Task: estimate the DFT (r2SCAN) result for VO2 (space group Cmcm) (+2.25% biaxial strain in the (001) plane, other dimensions held) (remark: doubtful: the run may have ended in a false, metastable or unconverged electronic or spin state).
Answer: density of states within about 0.4 eV of the Fermi energy 0.414 states/eV per atom, strain energy E_s 14.81 meV per atom and average in-plane stress (tensile positive) 7.123 GPa

Task: estimate the DFT (LDA) result for NaHTe (space group #129).
Answer: ΔE_f -0.39 eV per atom

Task: estimate the DFT (r2SCAN) result for YGe₃ (space group #139) (lattice fixed to that of YSi₃) (remark: doubtful).
Answer: density of states within about 0.4 eV of the Fermi energy 0.372 states/eV per atom

Q: What does DFT (PBEsol) give for Mn₃P₄ (space group #71)?
A: The density of states within about 0.2 eV of the Fermi energy is 0.586 states/eV per atom, the spin polarization near E_F is -0.71 % and the highest spin magnetic moment among all atomic sites is 3.413 Bohr magnetons.

Task: estimate the r2SCAN+D3(BJ) result for AlAgP₂SeS₅ (space group #1).
Answer: calculated minimum direct energy gap 2.495 eV

Q: What does r2SCAN+D3(BJ) give for ZrTiVS6 (space group Cm) (on the lattice of ZrTiVSe6)?
A: The mean distance to the closest neighbouring atom is 2.403 Å and the mean distance between the sulfur site and the 3 closest atoms is 2.482 Å.

Q: What does MACE-MPA-0 (machine-learned potential) give for ZnPb₂MgTe₄ (space group #160) (remark: without LO-TO splitting)?
A: The highest Γ-point phonon frequency is 241 1/cm.

Task: estimate the PET-OMat-S (machine-learned potential) result for Ca₂AsH (space group #129).
Answer: average volume per atom 20.2 A^3/atom

Task: estimate the DFT (r2SCAN) result for Ag3C (space group P6322) (on the lattice of Pd3C).
Answer: reflectance at 589 nm 49.07 %, n(589 nm) 2.591, k at 589 nm 2.730, n(193 nm) 1.496 and k at 193 nm 1.675

Task: estimate the DFT (PBEsol) result for GaB₂As₃ (space group #44).
Answer: calculated minimum direct energy gap 0.692 eV

Task: estimate the DFT (LDA) result for Rh8Cu (space group I4/mmm) (at 12 GPa).
Answer: density of states within about 0.2 eV of the Fermi energy 1.590 states/eV per atom

Task: estimate the PET-OMAD-S (machine-learned potential) result for tungsten carbide (space group #129) (+2.25% (100) biaxial strain).
Answer: strain energy E_s 18.00 meV per atom and average in-plane stress (tensile positive) 11.79 GPa

Task: estimate the AM05 result for Al₅NiMn₄ (space group #123).
Answer: magnetization M 0.89 μB per atom
Measurements on Ni0.2Mn0.8Al (alloy, Pm-3m) find a saturation moment per atom of 0.62 μB (4 K, vibrating sample magnetometry).

Q: What does PBE0 give for AlYBaO₄ (space group #74)?
A: The calculated minimum direct energy gap is 5.071 eV.

Q: What does BEEF-vdW give for Rb5RhTeO2 (space group P4/mmm) (remark: doubtful)?
A: The electron effective mass m* is 5.05 m_e.

Q: What does DFT (PBEsol) give for LaIrPd (space group Imma) (+3% biaxial strain in the (001) plane)?
A: The average volume per atom is 19.2 A^3/atom.

Task: estimate the HSE06+D3 result for MoF6 (space group P-31m) (remark: doubtful: two programs disagree under rev-vdW-DF2).
Answer: length of lattice vector a 5.070 Å and lattice constant c 4.790 Å

Q: What does hybrid DFT (HSE06) give for TiNi5 (space group Cmmm)?
A: The Debye temperature (elastic) is 485.7 K.

Q: What does HSE12s give for CaSrTe₄ (space group #125)?
A: The absorption edge at α = 10 μm⁻¹ is 2.193 eV, the reflectance at 589 nm is 35.03 %, the n(589 nm) is 3.886, the k at 589 nm is 0.225, the n(193 nm) is 1.811 and the k at 193 nm is 2.249.

Task: estimate the hybrid DFT (HSE06) result for TaVNi₂O₆ (space group #146).
Answer: magnetization M 0.20 μB per atom

Task: estimate the DFT (PBEsol) result for Ti2SbBi (space group R-3m).
Answer: elastic constant C13 75.18 GPa, elastic constant C33 120.5 GPa, elastic constant C44 68.91 GPa, Voigt-Reuss-Hill Poisson ratio ν_VRH 0.311, speed of sound (longitudinal, polycrystalline) 4.191 km s⁻¹ and isotropic aggregate V_S 2.195 km s⁻¹

Q: What does r2SCANh give for HgNa₂SiSSe₃ (space group #8)?
A: The absorption edge at α = 10 μm⁻¹ is 3.010 eV, the reflectance at 589 nm is 19.51 %, the n(589 nm) is 2.582, the k at 589 nm is 0.000, the n(193 nm) is 2.229 and the k at 193 nm is 1.174.

Q: What does PBEsol+D3(BJ) give for Ga₂BeTe₄ (space group #82) (+2% (001) biaxial strain) (remark: doubtful)?
A: The electron effective mass m* is 0.24 m_e.

Task: estimate the rVV10 result for C8H12N4 (space group P-1) (+2.4% uniaxial strain along [001]).
Answer: average volume per atom 9.3 A^3/atom
Experimentally, unstrained C8H12N4 (P-1) has a volume of 9.86 Å³/atom (183 K, diffraction).

Task: estimate the MS2 result for CuCAsS (space group #160).
Answer: calculated minimum direct energy gap 1.590 eV

Task: estimate the PET-MAD-S 1.6 (machine-learned potential) result for GaHgInF₆ (space group #149).
Answer: lowest q = 0 optical phonon frequency ν_opt (minus sign if imaginary) 27.98 1/cm

Task: estimate the SOGGA11 result for ReCu₄Te₃Se (space group #8) (lattice fixed to that of Cu₄MnTe₃Se).
Answer: magnetization M 0.00 μB per atom

Q: What does hybrid DFT (HSE06) give for PdPt₂Fe (space group #47)?
A: The magnetization M is 1.13 μB per atom.

Q: What does HSEsol+SOC give for NbRu5NiAl5 (space group I-4m2)?
A: The density of states within about 0.4 eV of the Fermi energy is 0.280 states/eV per atom.

Q: What does hybrid DFT (HSE06) give for Pt₂W₂NbTa₃ (space group #25)?
A: The density of states within about 0.2 eV of the Fermi energy is 0.512 states/eV per atom.

Task: estimate the DFT (r2SCAN) result for Pd₂PtFeMn₂ (space group #99) (lattice fixed to that of Mn₂FePtNi₂).
Answer: density of states within about 0.2 eV of the Fermi energy 0.354 states/eV per atom, spin polarization near E_F -39.58 % and highest spin magnetic moment among all atomic sites 3.954 Bohr magnetons

Task: estimate the hybrid DFT (HSE06) result for FeMnNi₂ (space group #25).
Answer: calculated band gap 0.00 eV